| formula | space group | system | lab value | theory | remark | result |
|---|---|---|---|---|---|---|
| ZrNbSiGe | Pmm2 | under an applied pressure of 3 GPa | - | MACE-MPA-0 (machine-learned potential) | - | volume 17 Å³/atom |
| AgIn | P4/mmm | (001) biaxial strain, ε = +3.6% | - | PW91 | doubtful | mean Fermi velocity 11.14 10⁵ m/s |
| PbSi<sub>2</sub>C<sub>3</sub> | P3m1 | - | - | GGA-PBEsol | - | volume 13 Å³/atom |
| GaB<sub>3</sub>N<sub>3</sub>Sb | Pmm2 | - | - | PET-OMAD-S (machine-learned potential) | doubtful: it includes the strain energy of another functional's geometry | formation energy -0.2 eV/atom |
| β-cuprous chloride | - | - | volume = 21.25 Å³/atom (diffraction) | GFN1-xTB (tight binding) | - | volume 21 Å³/atom |
| Ba<sub>2</sub>PtAuAs<sub>2</sub> | P-6m2 | - | - | r²SCAN | - | density of states within about 0.2 eV of the Fermi level 0.294 states/eV per atom |
| Cs<sub>2</sub>ZnS<sub>2</sub> | Ibam | +4.5% biaxial (001) strain at constant perpendicular cell length | - | GLLB-SC | - | theoretical smallest direct gap 5.514 eV |
| Pb3P2As4Cl4 | P3m1 | - | - | PET-OMAD-S (machine-learned potential) | doubtful: it includes the strain energy of another functional's geometry | formation energy -0.1 eV/atom |
| SnGe<sub>9</sub> | Imm2 | uniaxially strained by +1.5% along [100] | - | GGA-PBEsol | - | lattice constant a 4.142 Å; lattice constant b 20.39 Å; lattice constant c 5.735 Å; density 5.295 g/cm³; mean distance to the nearest neighbour 2.479 Å; shortest distance from Ge to its first shell of neighbours 2.463 Å |
| InGaBiI | P6<sub>3</sub>mc | - | - | GGA-PBEsol | doubtful | density of states within about 0.2 eV of the Fermi level 0.083 states/eV per atom |
| AuGaSeTe | P4/mmm | - | - | r²SCAN | - | density of states within about 0.2 eV of the Fermi level 0.357 states/eV per atom; mean Fermi velocity 10.80 10⁵ m/s |
| Hg<sub>2</sub>SSe | P-4m2 | - | - | AM05 | - | elastic constant C44 23.17 GPa; Poisson's ratio (Hill average) 0.361; longitudinal speed of sound in a polycrystal 3.078 km/s; transverse speed of sound in a polycrystal 1.434 km/s; elastic Debye temperature 159.3 K |
| B2 cobalt monosilicide | - | (111) biaxial strain, ε = +2.4% | - | GGA-PBE | - | density of states within about 0.2 eV of the Fermi level 0.830 states/eV per atom; mean Fermi velocity 2.466 10⁵ m/s; spin polarisation near the Fermi level -58.36 %; largest spin moment on one atom 0.615 μB; energy relative to the unstrained cell 10.42 meV/atom; mean in-plane stress, positive in tension 6.530 GPa |
| Pt2SiGe | Pmc21 | - | - | TPSS | - | density of states within about 0.2 eV of the Fermi level 0.243 states/eV per atom |
| InGaN2 | P-4m2 | +4.5% uniaxial strain along [001], other dimensions held | - | GGA-PBEsol | without LO-TO splitting | highest zone-center phonon 583 cm-1 |
| AgCuO<sub>2</sub> | C2/m | -3% biaxial (001) strain at constant perpendicular cell length | - | PET-OMAD-S (machine-learned potential) | - | energy relative to the unstrained cell 14.56 meV/atom; mean in-plane stress, positive in tension -7.056 GPa |